Calculated properties

DFT-PBEsol predicts that BaSrZr2O6 [Amm2] (-0.75% uniaxial strain along [010]) has a unit cell dimension a of 8.327 Å, a unit-cell edge length b of 5.839 Å, a unit-cell edge length c of 5.916 Å, a D_calc of 5.811 g/cm³, a mean nearest-neighbour (NN) spacing of 2.211 Å and a shortest Sr–neighbor distance in the first coordination shell of 2.702 Å.

r2SCAN+D3(BJ) gives Ga₂TeSe [P3m1] (at 4 gigapascals) a unit cell dimension a of 3.833 Å, a unit-cell edge length c of 31.09 Å, a D_calc of 5.810 g/cm³, a mean nearest-neighbour (NN) spacing of 2.455 Å, a shortest Se–neighbor distance in the first coordination shell of 2.464 Å and a d_max from Se to its first coordination shell of 2.468 Å.

Measurements on YCrO3 (Pnma) find a = 5.523, b = 7.536, c = 5.244 Å (powder, X-ray diffraction, on the paper's own axes) and a density of 5.746 g/cm³ (perovskite, from unit-cell volume). DFT (r2SCAN) gives YCrO₃ (yttrium orthochromite) [Pnma] (remark: not the ground state) a unit cell dimension a of 5.548 Å, a unit-cell edge length b of 7.552 Å, a unit-cell edge length c of 5.246 Å, a D_calc of 5.708 g/cm³, a mean nearest-neighbour (NN) spacing of 2.037 Å and a shortest Y–neighbor distance in the first coordination shell of 2.230 Å.

PBE+D3(BJ) predicts that In₄Se₃S [P3m1] has a unit cell dimension a of 3.985 Å, a unit-cell edge length c of 16.42 Å, a D_calc of 5.354 g/cm³ and a mean nearest-neighbour (NN) spacing of 2.624 Å.

DFT-PBEsol predicts that La3FeAl2O9 [P4/mmm] (-2% uniaxial strain along [001]) has a unit cell dimension a of 3.805 Å, a unit-cell edge length c of 11.19 Å, a D_calc of 6.874 g/cm³, a mean nearest-neighbour (NN) spacing of 2.035 Å, a shortest Fe–neighbor distance in the first coordination shell of 1.899 Å and a d_max from Fe to its first coordination shell of 1.903 Å.

DFT-PBEsol gives NbNiAl2 [I-4m2] (-1.5% biaxial strain in the (001) plane) a unit cell dimension a of 3.717 Å, a unit-cell edge length c of 8.239 Å, a D_calc of 5.998 g/cm³, a mean nearest-neighbour (NN) spacing of 2.628 Å, a shortest Ni–neighbor distance in the first coordination shell of 2.628 Å and a d_max from Ni to its first coordination shell of 2.774 Å.

PBE+D3(BJ) predicts that TaNBr [P3m1] (at 1.5 GPa) has a unit cell dimension a of 3.242 Å, a unit-cell edge length c of 22.01 Å, a D_calc of 9.113 g/cm³, a mean nearest-neighbour (NN) spacing of 2.266 Å, a shortest N–neighbor distance in the first coordination shell of 1.712 Å and a d_max from N to its first coordination shell of 2.064 Å.

DFT-PBE predicts that In₃AlO₆ [R3] ((0001)-plane biaxial strain: +1.2%) has a unit cell dimension a of 5.456 Å, a unit-cell edge length c of 14.12 Å, a D_calc of 6.396 g/cm³, a mean nearest-neighbour (NN) spacing of 2.029 Å, a shortest O–neighbor distance in the first coordination shell of 1.947 Å and a d_max from O to its first coordination shell of 2.321 Å.

Experiment gives CrSi (cubic, P213) a density of 5.42 g/cm³. DFT-PBE gives CrSi (chromium monosilicide) [P6₃/mmc] (non-spin-polarized) a unit cell dimension a of 4.051 Å, a unit-cell edge length c of 4.590 Å, a D_calc of 4.077 g/cm³ and a mean nearest-neighbour (NN) spacing of 2.295 Å.

DFT-PBE gives Na₅MnO₄ [Pmn2₁] (non-spin-polarized) a unit cell dimension a of 7.708 Å, a unit-cell edge length b of 6.082 Å, a unit-cell edge length c of 5.939 Å, a D_calc of 2.790 g/cm³ and a mean nearest-neighbour (NN) spacing of 2.084 Å.

PBE+D3(BJ) predicts that Sn₃S₄Se₂ [Cm] ((001)-plane biaxial strain: -0.75%) has a unit cell dimension a of 19.19 Å, a unit-cell edge length b of 3.699 Å, a unit-cell edge length c of 5.926 Å, a D_calc of 5.071 g/cm³, a mean nearest-neighbour (NN) spacing of 2.607 Å and a shortest Se–neighbor distance in the first coordination shell of 2.681 Å.

DFT-PBEsol predicts that Y₂InGaSe₆ [P-6m2] (at 6 gigapascals) has a unit cell dimension a of 4.301 Å, a unit-cell edge length c of 15.50 Å, a D_calc of 5.592 g/cm³, a mean nearest-neighbour (NN) spacing of 2.575 Å, a shortest Ga–neighbor distance in the first coordination shell of 2.462 Å and a d_max from Ga to its first coordination shell of 2.483 Å.

DFT-PBE gives Ru₂CoNiAl₄ [R-3m] (+1.2% [0001] uniaxial strain) a unit cell dimension a of 4.146 Å, a unit-cell edge length c of 20.59 Å, a D_calc of 6.948 g/cm³, a mean nearest-neighbour (NN) spacing of 2.531 Å, a shortest Co–neighbor distance in the first coordination shell of 2.531 Å and a d_max from Co to its first coordination shell of 2.547 Å.

DFT-PBE gives InGaAl₅As₇ [Cm] (-1% [010] uniaxial strain) a unit cell dimension a of 17.93 Å, a unit-cell edge length b of 4.058 Å, a unit-cell edge length c of 10.06 Å, a D_calc of 4.135 g/cm³, a mean nearest-neighbour (NN) spacing of 2.488 Å and a shortest Al–neighbor distance in the first coordination shell of 2.465 Å.

DFT-PBE predicts that HfNb₅N₆ [C2/m] (+0.75% [100] uniaxial strain) has a unit cell dimension a of 16.36 Å, a unit-cell edge length b of 3.107 Å, a unit-cell edge length c of 5.498 Å, a D_calc of 9.120 g/cm³, a mean nearest-neighbour (NN) spacing of 2.198 Å and a shortest Hf–neighbor distance in the first coordination shell of 2.168 Å.

DFT-PBE predicts that Tm₂NiAu₄In₄ [P4/mmm] has a unit cell dimension a of 4.759 Å and a unit-cell edge length c of 10.66 Å.